Simulation summary

According to HSE06@PBE, a 2D form of Re3Te2Se2Br [P-1] (1 layer) has a computed band gap of 1.29 eV.
According to LDA, neutral Br on the P site in TiPBr [P3m1] (27-atom cell) (remark: doubtful) has a net spin moment of the cell of 0.441 μB and a largest spin moment on one atom of 0.088 μB.
At the SCAN level, the (010) surface of In2GaPSb2 [Imm2] (13.3 Å film) (remark: doubtful: it includes the strain energy of another functional's geometry) shows a surface energy of 0.49 J/m2.
According to PBE, the (11-20) surface of ScAlO3 [R3c] (7.7 Å film) has an electron affinity of 2.87 eV.
According to PBEsol, a (111)-cut slab of Fe3Ni (about 8 Å thick, with Pt for the outermost Fe) has a net magnetic moment of 1.29 μB/atom.
According to PBEsol, a (11-20) film of RbSrCO3F (about 8 Å thick, with S for the outermost O) has an ionization energy of 5.24 eV.
At the PBE level, a neutral Li interstitial defect in InGaS3 [R32] (30-atom cell) shows a computed widest gap near the Fermi level of 0.271 eV and a computed gap between filled and empty levels of 0.000 eV. When undoped InGaS3 (P61) is measured, the band gap is 2.73 eV (imaging spectroscopic ellipsometry).
According to HSE06@PBE, CdMg3S3Te [P3m1] has a computed widest gap near the Fermi level of 1.747 eV and a computed gap between filled and empty levels of 1.747 eV.
At the PET-OMat-S (machine-learned potential) level, germanium (Ge) [Ia-3] shows a volume of 21.8 Å³/atom. Experimentally, Ge (Fd-3m) has a volume of 22.63 Å³/atom (298 K, diffraction).
According to PBEsol, a Sb dopant on a Si site (next to 4 Ge, 3 Nb, 1 Si and 2 W) in NbWGeSi3 [Pm] (1 in 12) has a lattice constant a of 4.677 Å, a lattice constant b of 4.647 Å, a lattice constant c of 8.075 Å, a mean distance from the doped site to its 10 nearest neighbours of 2.761 Å and a change in volume per atom of 2.618 %.
At the PBE+D3(BJ) level, a sheet of PtSeTe [P3m1] (2 layers) shows a density of states within about 0.2 eV of the Fermi level of 0.224 states/eV per atom.
At the PBE level, the (10-11) surface of rhombohedral bismuth (18.9 Å film) shows a surface energy of 0.32 J/m2. Measurements on Bi (phase not stated) find a mean surface energy of 0.501 J/m² (509 to 518 K).
At the LDA level, the (100) surface of Sr2Pt2Cd [Immm] (9.1 Å film) shows a density of states within about 0.2 eV of the Fermi level of 0.450 states/eV per atom.
At the PBE level, a neutral Li interstitial defect in CdSnMoO6 [P312] (27-atom cell) shows a largest shift of a host atom of 0.247 Å.
According to PW91, a (101)-cut slab of MnFe (about 8 Å thick ({111} on the underlying cubic axes)) (remark: doubtful) has a work function of 5.03 eV.
According to HSE06@PBE, a 2D form of HfSn2S5Se [Cm] (2 layers) has an ionization energy of 6.69 eV.